DFT results

6R-tantalum(IV) selenide, external pressure of 3 GPa
functional: r²SCAN+D3(BJ)
volume: 20.6 Å³/atom
measured: TaSe2 (P63/mmc) at ambient pressure: volume 21.67 Å³/atom (diffraction)